Calculated properties

Formula & Symmetry & Case & Theory & Result & experiment \\
\hline
monazite-type BiPO$_{4}$ & - & - & r²SCAN & E$_{form}$ -2.09 eV/atom & formation enthalpy = -1173 kJ/mol (monoclinic) \\
TmCuMo$_{2}$O$_{8}$ & I-4 & - & r²SCAN & E$_{form}$ -2.33 eV/atom & - \\
MoP$_{2}$ & Cmc2$_{1}$ & - & r²SCAN & resistivity ρ at 300 K 39.9 μΩ·cm & resistivity = 25.78 μΩ cm (orthorhombic Cmc21, single crystal, 300 K, four-probe resistivity) \\
La2S3 & Pnma & - & r²SCAN & crystal density 4.91 g cm⁻³; ΔE vs. competing phases -63 meV/atom; cohesive energy E$_{c}$ 5.86 eV/atom & density = 4.93 g/cm³ (type A); La2S3 (phase not stated): cohesive energy = 683.6 kcal/mol \\
CaY$_{2}$Se$_{3}$ & P-3m1 & - & phonons alone in r2SCAN, at 300 K & r2SCAN electron mean free path at 300 K, including any spin-orbit correction 4.4 nm; resistivity due to phonon scattering at 300 K, calculated with the r2SCAN functional and any correction for spin-orbit interaction 71.89 μΩ·cm & - \\
Ba$_{2}$Pd$_{2}$Sn & Immm & - & r2SCAN+rVV10 & transport spin polarisation P$_{t}$ (negative for minority spin) 0.00 %; rms electron velocity at the Fermi level 5.15 10⁵ m/s; ħω_p (minimum over directions) 1.64 eV; resistivity–mean free path product 20.6 10⁻¹⁶ Ω m²; minimum ρλ over the transport axes 13.0 10⁻¹⁶ Ω m²; product of bulk resistivity and mean free path along the least favourable axis 71.7 10⁻¹⁶ Ω m² & - \\
AgZnGaSe$_{3}$ & Cm & - & HSE06 & lattice contribution to the thermal conductivity at 300 K, maximum over all directions (Boltzmann transport, HSE06) 3.26 W m⁻¹ K⁻¹ & - \\
tetragonal HfF$_{4}$ & - & - & HSE06 & κ$_{ph}$(300 K) along a from HSE06 Boltzmann transport calculations 4.50 W m⁻¹ K⁻¹; bb component of the lattice thermal conductivity tensor at 300 K (BTE with HSE06 force constants) 4.50 W m⁻¹ K⁻¹; BTE-predicted c-direction phonon thermal conductivity κ$_{ph}$ at 300 K in HSE06 7.41 W m⁻¹ K⁻¹; phonon MFP at 50% of cumulative κ$_{L}$ at 300 K from the HSE06 Boltzmann transport equation 25.4 nm; κ$_{L}$,avg (300 K, isotopically pure, BTE, HSE06) 5.50 W m⁻¹ K⁻¹; HSE06-BTE ratio of four-phonon to total scattering for heat-conducting modes at T = 300 K 4.8 % & - \\
Na$_{2}$HgSiO$_{4}$ & I-42m & - & r2SCAN, of the electrons alone, at long wavelengths & birefringence magnitude 0.294; index of refraction (n) 1.838 & - \\
NiIrP & Pnma & (210) surface, no spin & r²SCAN & specific surface energy 1.50 J/m2 & - \\
Ag$_{2}$TiO$_{3}$ & C2/c & - & HSE06 & theoretical band gap 2.64 eV & - \\
Mg4Al6O13 & I-43m & - & HSE06 & theoretical smallest direct band-gap energy E$_{g}$,dir 5.62 eV & - \\
TiSe5 & Cmcm & - & vdW-DF3-opt2 & magnetization M 0.00 μB per atom & - \\
Cd$_{5}$OS$_{4}$ & I-4m2 & - & r²SCAN & bulk modulus B$_{0}$ 67 GPa & - \\
Hf$_{2}$ZnN & P6$_{3}$/mmc & - & r2SCAN+rVV10 & crystal density 11.78 g cm⁻³; ΔE vs. competing phases 104 meV/atom; cohesive energy E$_{c}$ 6.04 eV/atom; DOS at the Fermi level 0.37 per eV per atom & - \\
Hf$_{4}$GeN$_{3}$ & P6$_{3}$/mmc & - & r²SCAN & intraband plasma energy at the r2SCAN level 4.58 eV; line resistivity at 8 nm linewidth and 300 K (square cross-section, r2SCAN) 44.1 μΩ·cm; electron-phonon resistivity at 77 K in the Ziman approximation 5.91 μΩ·cm; Drude momentum relaxation time at T = 300 K calculated with r²SCAN 6.2 fs; r2SCAN phonon-limited TCR at 300 K 0.388 % per K; maximum-to-minimum directional resistivity ratio from the r²SCAN functional 1.83 & - \\